La3CuGeS7 (P63): theory against experiment

### Lattice constant c
| source | value | notes |
|---|---|---|
| r²SCAN | 5.917 Å | calculated |
| GGA-PBEsol | 5.818 Å | calculated |
| experiment | 5.862 Å | 296 K, diffraction |